Computed values

Task: estimate the PBEsol result for Pb substituting for Li in B3 LiCl (1 in 27).
Answer: cell spin magnetic moment 1 μB and highest spin moment of any atom 0.291 μB

Task: estimate the SevenNet-l3i5 (machine-learned potential) result for a neutral O interstitial in Zn3Se2Te [P3m1] (48-atom cell, from the pure elements).
Answer: energy of formation -0.19 eV

Task: estimate the HISS result for Mn₂FeB₂(101) surface [P4/mbm, No. 127] (7.7 Å film) (remark: doubtful: it includes the strain energy of another functional's geometry).
Answer: γ_surf 2.54 J/m²

Task: estimate the PET-OMAD-S (machine-learned potential) result for RbNbI₂Cl₄ [P1̄, No. 2].
Answer: volume per atom 33.2 Å³ per atom

Task: estimate the OFR2 result for Pb substituting for Al (site 1 of 2) in Ni9Al3C [P4/mmm] (8.33% Pb) (remark: doubtful: the average over energy may be far from the value at the Fermi level itself, and can even change the other way).
Answer: electronic DOS in a window of about ±0.4 eV centered on the Fermi energy 0.612 states/eV per atom

Q: What does SCAN+rVV10 give for Hf substituting for Cd in Cd2GeAs4 [Pnma] (1 in 8) (remark: doubtful: it includes the strain energy of another functional's geometry)?
A: The energy of substitution is 0.11 eV.

Q: What does HSE06 give for Li₂ZrO₃(100) surface [Cmmm, No. 65] (8.4 Å film)?
A: The calculated bandgap is 5.61 eV.
In the lab, bulk Li2ZrO3 (C2/c) shows a smallest direct gap of 5.5 eV (powder, UV-vis diffuse reflectance).

Q: What does HSE06 give for Ag substituting for In (site 2 of 3) in Cu₂In₃Ga [P4̄m2, No. 115] (1 in 12) (remark: doubtful)?
A: The energy of substitution is 0.22 eV.

Q: What does PBEsol give for a neutral Ni vacancy (next to 8 Mn and 4 Ni) in Mn₅PtNi₆ [Pmmm, No. 47] (24-atom cell, from the pure elements)?
A: The energy of formation is 1.96 eV.

Task: estimate the BEEF-vdW result for YFe₄Sn₆(001) surface [I4̄2m, No. 121] (9.4 Å film).
Answer: net magnetic moment μ 0.78 μ_B/atom

Q: What does HSE06 give for Cd₅HgSe₅Te [Cm, No. 8]?
A: The calculated largest gap near EF is 0.945 eV and the calculated highest occupied to lowest unoccupied eigenvalue gap is 0.945 eV.

Q: What does DD-RSH-CAM give for a neutral Mg-on-Sn antisite in MgGa2SnN4 [Pm] (32-atom cell)?
A: The cell spin magnetic moment is 2 μB and the highest spin moment of any atom is 0.826 μB.

Q: What does SG4 give for Sc₃NiAl₅(101̄0) surface [P6̄2m, No. 189] (5.8 Å film) (remark: doubtful: it includes the strain energy of another functional's geometry)?
A: The γ_surf is 1.73 J/m².

Q: What does r2SCAN give for the (010) surface of LuBiO4 [C2/c] (16.4 Å film)?
A: The calculated minimum direct band gap is 1.212 eV.

Q: What does vdW-DF-C09 give for Y₃CBi(100) surface [P4/mbm, No. 127] (10.3 Å film)?
A: The electronic DOS in a window of about ±0.2 eV centered on the Fermi energy is 0.854 states/eV per atom.

Q: What does r2SCAN+D3(BJ) give for a 2D sheet of YHBrI [P3̄m1, No. 164] (1 layer)?
A: The enthalpy of formation is -1.70 eV per atom.

Task: estimate the r2SCAN+SOC result for V2MoSi [Ama2].
Answer: electronic DOS in a window of about ±0.4 eV centered on the Fermi energy 0.772 states/eV per atom

Task: estimate the r2SCAN result for Ta substituting for Sc in ScZrCoZn [F-43m] (1 in 8) (remark: doubtful: the cells may be in different spin or electronic states, so their differences needn't come from the stated change).
Answer: average bond length at the dopant site (8 nearest neighbors) 2.745 Å

Q: What does rev-vdW-DF2 give for Hf substituting for Zr in Zr₂Pd₉Cu [P4/mmm, No. 123] (1 in 4)?
A: The electronic DOS in a window of about ±0.4 eV centered on the Fermi energy is 0.638 states/eV per atom.

Q: What does PBEsol give for HfZrO₄(110) surface [I4₁/amd, No. 141] (7.1 Å film)?
A: The CBM depth below vacuum is 2.14 eV.

Task: estimate the r2SCAN result for YScTa₂Ir₄SbP₃ [Pm, No. 6].
Answer: calculated bandgap 0.54 eV

Q: What does HSE06 give for CuPbF₆(112̄0) surface [R3̄, No. 148] (10.8 Å film)?
A: The net magnetic moment μ is 0.12 μ_B/atom.

Task: estimate the LDA result for HfWO₅ [Pm, No. 6].
Answer: volume per atom 12.4 Å³ per atom

Q: What does r2SCAN give for KTlAu₂Te₂(112̄0) surface [P3̄m1, No. 164] (11.6 Å film)?
A: The CBM depth below vacuum is 3.58 eV.